DFT results

Within DFT-PBE, a rhombohedral HgCdTe₂(112̄0) slab (space group R3m, no. 160) (4.7 Å slab) is found to have a surface energy per unit area of 0.1 J m⁻². Within DFT-PBEsol, SiGeO4 (space group P1) is found to have a crystal density of 2.529 g/cm^3, a unit-cell edge length a of 4.992 Å, a unit-cell edge length b of 7.177 Å and an average distance from Si to its 4 nearest neighbors of 1.631 Å. Within DFT-PBEsol, gamma''-NbNi₃ is found to have a near-Fermi-level density of states (DOS, window half-width ≈ 0.2 eV) of 0.439 states/eV per atom and an average band velocity magnitude at E_F of 3.898 10⁵ m/s. Within DFT-PBEsol, a tetragonal VTa₂(110) slab (space group I4/mmm, no. 139) (9.0 Å slab) is found to have a work function φ of 4.8 eV. Within SevenNet-0 (machine-learned potential), rhombohedral Zn₂CdMg₂O₅ (space group R3m, no. 160) is found to have a C44 of 28.37 GPa and a Poisson's ratio from the Hill-averaged bulk and shear moduli of 0.360. Measurements on Fe3C (Pnma) find a = 5.084, b = 6.743, c = 4.514 Å (140 K, diffraction, on the paper's own axes). orthorhombic iron carbide (space group Pnma, no. 62) was studied in DFT-PBEsol, where its unit-cell edge length a equals 4.934 Å, its unit-cell edge length b equals 6.681 Å and its unit-cell edge length c equals 4.369 Å. The (11-20) surface of Cd2MgS3 (space group P3m1) (8.2 Å film) was studied in HSE06@PBE, where its VBM depth below vacuum equals 6.8 eV. Within HSEsol, a rhombohedral AlZnScO₄(112̄0) slab (space group R3m, no. 160) (8.0 Å slab) is found to have a VBM depth below vacuum of 7.0 eV.